formula, symmetry, case, theory, V/N [Å³ per atom], measured
monoclinic InAl₂P₂Bi, #8, -, DFT-PBEsol, 25.3, -
CsRbLa2O4, P-6m2, +3% biaxial strain in the (0001) plane, DFT-r2SCAN, 21.3, -
alpha-cristobalite GeO₂, -, -, DFT-r2SCAN, 14.7, GeO2 (P42/mnm): volume 9.23 Å³/atom (diffraction)
lonsdaleite Ge, -, -, DFT-r2SCAN, 22.8, "Ge (Fd-3m): volume 22.64 Å³/atom (298 K, diffraction)"
monoclinic Cu2GeS3, Cc, +0.5% biaxial strain in the (010) plane, DFT-HSE06, 18.8, -
rhombohedral B₇P₂As₃Sb₂, #160, (112̄0) in-plane biaxial strain of +3.6%, PET-MAD-S 1.6 (machine-learned potential), 15.2, -
cubic NbAlPb₂O₆, #225, -, SOGGA, 11.9, -
alpha-V2O5, Pmmn, +1.5% biaxial strain in the (100) plane, DFT-PBEsol, 13.0, unstrained V2O5 (Pmmn): volume 12.91 Å³/atom (diffraction)
ScSbF6, C2/m, -, DFT-r2SCAN, 17.8, -
trigonal MoNaCsCl₆, #149, -, DFT-HSE06, 34.9, -
tetragonal ZnTiMg, #129, -, SOGGA11, 18.9, -
rhombohedral ordered Sn₀.₁₂₅Si₀.₃₇₅Ge₀.₅, #160, -, DFT-r2SCAN, 23.1, -